Computed values

rock-salt indium(III) nitride (Fm-3m, #225) (biaxially strained by -0.8% in the (110) plane) was studied in DFT-HSE06, where its average volume per atom equals 12.3 Å^3/atom. Experimentally, unstrained InN (P63mc) has a volume of 15.39 Å³/atom (diffraction).

Within DFT-r2SCAN, wurtzite ZnTe (P63mc) is found to have a Γ-point frequency of the computational cell's topmost phonon branch of 179.0 cm^-1.

BaSr2SiO5 (Fmmm) was studied in DFT-PBEsol (remark: doubtful: the cell and its end members may not have kept one structure), where its ΔH<sub>mix</sub> relative to Ba<sub>3</sub>SiO<sub>5</sub> (I4/mcm) and Sr<sub>3</sub>SiO<sub>5</sub> (I4/mcm) equals 42.85 meV per atom.

Within DFT (LDA), TaSc<sub>3</sub>O (Pm-3m, #221) is found to have an E<sub>form</sub> of -1.24 eV/atom.

ZrTl<sub>2</sub>Cl<sub>4</sub>IBr (Cm, #8) was studied in DFT-r2SCAN (remark: doubtful: two programs disagree under PBEsol), where its CBM effective mass equals 1.87 m₀.

Within DFT-PBEsol, MgZn4Te4S (I-4) is found to have an E<sub>form</sub> of -0.54 eV/atom.

Ruddlesden-Popper Ba2SnO4 (I4/mmm) was studied in PBEsol0, where its average volume per atom equals 15.9 Å^3/atom. Experimentally, it has a volume of 16.17 Å³/atom (diffraction).

BaSrTe2 (R-3m) (-1.5% uniaxial strain along [11-20]) was studied in SG4 (remark: without LO-TO splitting), where its highest optical phonon frequency at Γ equals 136 cm^-1.

BaYAgSSe2 (Cmcm) was studied in DFT-HSE06, where its theoretical energy band gap equals 2.07 eV.

AlNi<sub>6</sub>Zr (P4/mmm, #123) (biaxially strained by +3% in the (110) plane) was studied in EAM (force field) (remark: without LO-TO splitting), where its highest optical phonon frequency at Γ equals 323 cm^-1.

Within vdW-DF3-opt1, PbTa<sub>2</sub> (I4/mmm, #139) is found to have an E<sub>form</sub> of 0.28 eV/atom.

Ga<sub>6</sub>ScY<sub>2</sub> (P6/mmm, #191) was studied in TM (remark: doubtful: it relaxed to a cell whose proportions differ from the given one's by over 8%), where its E<sub>form</sub> equals -0.69 eV/atom.

Na2PbI4 (Cmmm) (-1.2% biaxial strain in the (001) plane) was studied in PBEsol+D3(BJ), where its theoretical energy band gap equals 2.67 eV.

AgLi<sub>2</sub>SbS<sub>4</sub> (I-42m, #121) was studied in optPBE-vdW, where its E<sub>form</sub> equals -0.74 eV/atom.

NbCuNi6 (Cmmm) (at 8 GPa) was studied in BEEF-vdW, where its average volume per atom equals 11.5 Å^3/atom.

Within r2SCAN+D3(BJ), Ba<sub>2</sub>SH<sub>2</sub> (P-3m1, #164) (pressurized to 1.5 GPa) is found to have an average volume per atom of 24.6 Å^3/atom.

Within SOGGA11, LiRbGeF<sub>6</sub> (P312, #149) is found to have a mean high-frequency relative permittivity of 1.831, a directionally averaged long-wavelength refractive index of 1.353 and a birefringence (n<sub>e</sub> − n<sub>o</sub>) of -0.004.

In5Ga2As7 (R3m) was studied in DFT (LDA) (remark: doubtful: it includes the strain energy of another functional's geometry), where its E<sub>form</sub> equals -0.23 eV/atom.

Within DFT-PBEsol, AlLa<sub>3</sub>O (Pm-3m, #221) ([110], [001] shear strain component = +1.12%) is found to have a lowest zone-center optical phonon frequency (negative if imaginary) of 88.35 cm^-1.

GaKGeS<sub>4</sub> (I-4, #82) was studied in DFT (LDA), where its elastic constant C<sub>13</sub> equals 17.50 GPa, its elastic constant C<sub>33</sub> equals 35.63 GPa, its elastic constant C<sub>44</sub> equals 12.89 GPa, its isotropic Poisson ratio (VRH) equals 0.263, its longitudinal wave speed c<sub>L</sub> in a polycrystal equals 3.948 km s⁻¹ and its v<sub>t</sub> (polycrystal) equals 2.239 km s⁻¹.

Al<sub>2</sub>In<sub>3</sub>AsSb<sub>4</sub> (R3m, #160) (pressurized to 2 GPa) was studied in optPBE-vdW (remark: without LO-TO splitting), where its highest optical phonon frequency at Γ equals 346 cm^-1.

ZnCs₂F₅ (P4/mmm) was studied in DFT-HSE06, where its average volume per atom equals 21.9 Å^3/atom.

Within LDA (VWN), 1T-niobium(IV) telluride (P-3m1, #164) is found to have a DOS within ~0.2 eV of E<sub>F</sub> of 0.687 states/eV per atom and a Fermi velocity averaged over the Fermi surface of 4.255 10⁵ m/s.

Within EAM (force field), AgAu (P-3m1, #164) is found to have an average volume per atom of 17.0 Å^3/atom.